First-principles data

DFT-PBEsol gives W3MoC4 (Imm2) (+1.5% uniaxial strain along [100]) a mean atomic volume of 10.3 Å³ per atom.

GFN1-xTB (tight binding) predicts that Al2GaP2As (P3m1) has a mean atomic volume of 21.8 Å³ per atom.

rev-vdW-DF2 predicts that PtWSe4 (P2/m) (4 GPa) has a mean atomic volume of 20.1 Å³ per atom.

DFT-PBEsol predicts that RbLaS2 (R-3m) ([0001] axis strained uniaxially by +0.8%) has a mean atomic volume of 29.9 Å³ per atom. Experimentally, unstrained RbLaS2 (R-3m) has a volume of 30.54 Å³/atom (293 K, diffraction).

DFT-PBEsol predicts that MoHfS4 (Cmmm) has a mean atomic volume of 20.0 Å³ per atom.

CHGNet 0.3.0 (machine-learned potential) predicts that SrBaHf2O6 (P4/mmm) (+1.6% biaxial strain parallel to (110)) has a mean atomic volume of 14.8 Å³ per atom.

DFT (LDA) predicts that AgH (P63mc) has a mean atomic volume of 10.5 Å³ per atom.

DFT-PBEsol predicts that wurtzite InSb has a mean atomic volume of 34.4 Å³ per atom. In the lab, InSb (F-43m) shows a volume of 34.12 Å³/atom (diffraction).

r2SCAN+rVV10 gives In4S3Te3 (C2/m) (+2% biaxial strain parallel to (100)) a mean atomic volume of 28.3 Å³ per atom.

PBE+D3(BJ) predicts that InGa2Al2Sb5 (Imm2) (2 GPa) has a mean atomic volume of 29.2 Å³ per atom.

SevenNet-l3i5 (machine-learned potential) gives LuYZrTa (Pmm2) (at 2 GPa) a mean atomic volume of 24.2 Å³ per atom.

DFT-PBE predicts that Nb2CN (Cmmm) (chemically ordered, P4/mmm) has a mean atomic volume of 11.1 Å³ per atom.